Calculations on a (11-20) slab of Al3N2As [No. 156] (slab thickness = 9.8 Å) with PBE (remark: doubtful: it includes the strain energy of another functional's geometry) yield a γ_surf of 0.32 J/m^2.
With CHGNet 0.3.0 (machine-learned potential), we obtain for ordered Ga0.25Al0.75N [No. 31] a mean atomic volume of 10.9 Å3/atom.
Measurements on GaP (F-43m) find a band gap of 2.25 eV (p-type). Calculations on a (110) slab of GaP (slab thickness = 5.8 Å) with HSE06@PBE yield a calculated VBM–CBM gap of 0.99 eV.
Calculations on a (11-20) slab of ordered GaP0.5As0.5 [No. 156] (slab thickness = 7.8 Å) with HSE06@PBE yield a conduction band minimum below the vacuum level of 3.55 eV.
With PBE+D3(BJ), we obtain for a 2D sheet of VSnS2Se2 [No. 6] (2L) an average DOS within approximately ±0.2 eV of the Fermi level of 0.456 states/eV per atom.
With MACE-MPA-0 (machine-learned potential), we obtain for a neutral O vacancy (site 1 of 2) in GaAlO3 [R32] (40-atom cell, from the pure elements) a defect formation energy of 6.72 eV.
With PBE+D3, we obtain for Bi replacing Pb (Bi_Pb) in PbGeO4 [No. 65] (on 1 of 4 sublattice sites) (remark: doubtful: it includes the strain energy of another functional's geometry) a substitution energy E_sub of -0.22 eV.
With MACE-MPA-0+D3(BJ) (machine-learned potential), we obtain for ordered SrHf0.5Zr0.25Ti0.25O3 [No. 83] a ΔE_f of -3.53 eV/atom.
Calculations on ordered Sc0.25In0.25Al0.5N [No. 166] with PBE yield a cell length a of 3.080 Å, a lattice parameter c of 30.27 Å, a ρ of 5.407 g/cc, a mean nearest-neighbor separation of 2.141 Å and a shortest interatomic contact of 2.096 Å.
Measurements on NbN (phase not stated) find a work function of 3.92 eV. With PBE, we obtain for a (10-10) slab of δ′-NbN [No. 194] (slab thickness = 5.2 Å) a WF of 3.55 eV.
Calculations on a 2D sheet of BN with HSE06 yield a conduction band minimum below the vacuum level of 1.00 eV.
With PBE, we obtain for a (11-20) slab of VMoN2 [No. 194] (slab thickness = 5.6 Å) a WF of 3.88 eV.
With PBE, we obtain for a (001) slab of CeFeNiSi [No. 63] (slab thickness = 4.0 Å) a magnetic moment per atom of 0.05 μB per atom.
Calculations on LaBO3 [No. 62] with PBE+D3 yield a calculated VBM–CBM gap of 4.79 eV.
When ScN (Fm-3m) is measured, the bulk modulus is 221 GPa (powder, synchrotron XRD in a diamond anvil cell to 53.9 GPa). Calculations on rock-salt ScN [No. 225] with PBE yield a bulk modulus K of 199 GPa.
Calculations on a 2D sheet of Li2TeO3 [No. 15] (1 layer thick) with HSE06@PBE yield a calculated VBM–CBM gap of 5.29 eV.